Th$_9$Ni$_2$As$_9$ in I4/mmm; r²SCAN; magnetization M 0.00 μ_B/atom
Fe$_4$Co$_8$Ge$_3$Si in Pm-3m; r²SCAN; formation energy from the elements -0.26 eV atom⁻¹
PbF2 in P42/mnm; GGA-PBE; magnetization M 0.00 μ_B/atom
Nb$_2$VO$_6$ in P2$_1$/c; r2SCAN+U; theoretical band gap 0.56 eV
BiMn$_2$O$_2$(PO$_4$) in Cmcm; r2SCAN+U; maximum local moment m$_{max}$ 4.13 Bohr magnetons; spontaneous magnetization 0.00 T; magnetic energy difference ΔE = E$_{other}$ − E$_{FM}$ (lowest-energy other order) -15.8 meV per magnetic atom
BaYFe2O5 in P4/mmm; GGA-PBE; magnetization M 0.00 μ_B/atom
FeNi in I4$_1$/amd; r²SCAN; theoretical band gap 0.00 eV
Mo2Ni3Ir3 in P-6m2; r²SCAN; magnetization M 0.05 μ_B/atom
Zr$_2$TiSi$_6$ in Cmcm; GGA-PBE; atomic volume 16.0 A^3/atom
Rb$_3$Co$_2$O$_5$ in Cm; r2SCAN+U; theoretical lowest direct bandgap 1.43 eV
cadmium metagermanate in C2/c; GGA-PBE; atomic volume 13.7 A^3/atom; vs experiment: volume = 12.98 Å³/atom (diffraction)
LiFeSi in P21/m; r²SCAN; atomic volume 13.6 A^3/atom
Rb$_2$AlS$_2$I in C2/m; HSEsol; formation energy from the elements -1.49 eV atom⁻¹
FeRhAs in Pnma; r²SCAN; atomic volume 14.3 A^3/atom
NaAcTi$_2$O$_6$ in Fm-3m; r²SCAN; crystal density 6.16 g/cc; E$_{hull}$ (compound itself excluded from the hull) -1 meV atom⁻¹; cohesive energy E$_c$ 6.42 eV atom⁻¹
Hf2ZrNi9 in P4/mmm; r²SCAN; magnetization M 0.00 μ_B/atom